In the lab, BaSe (Fm-3m) shows a volume of 35.94 Å³/atom (diffraction). According to r2SCAN+rVV10, rock-salt BaSe (Fm-3m) has a volume of 36.1 Å³ per atom. In the lab, LaP3O9 (C2221) shows a volume of 13.90 Å³/atom (diffraction). According to r2SCAN, LaP3O9 (C2221) has a volume of 14.0 Å³ per atom.